LaCoPO (P4/nmm): theory against experiment

Band gap: measured: 0 eV (metallic, no gap) | calculated: HSE12s 0.00 eV; MS0 0.00 eV; vdW-DF-C09 0.00 eV; PBEsol+DMFT 0.00 eV; r2SCAN 0.00 eV; HSE06 0.00 eV; PBEsol 0.00 eV; LDA 0.00 eV
Lattice constant c: measured: 8.368 Å (295 K, powder XRD); 8.365 Å (295 K, powder XRD) | calculated: PBEsol 8.336 Å
Net moment: measured: 0.075 μB (saturation moment per atom, 1111-type tetragonal, powder, 5 K, SQUID dc magnetization); 0.07375 μB (saturation moment per atom, layered RMXO-type oxide, powder, dc magnetization) | calculated: vdW-DF-C09 0.132 μB/atom; HSE06 0.157 μB/atom; LDA 0.127 μB/atom; MS0 0.135 μB/atom; r2SCAN 0.145 μB/atom; PBEsol 0.137 μB/atom; HSE12s 0.17 μB/atom
Resistivity at 300 K: measured: 250 μΩ cm (polycrystal, 60% dense, 300 K, four-probe) | calculated: PBEsol 28 μΩ cm
Lattice constant a: measured: 3.968 Å (295 K, powder XRD); 3.968 Å (powder) | calculated: PBEsol 3.896 Å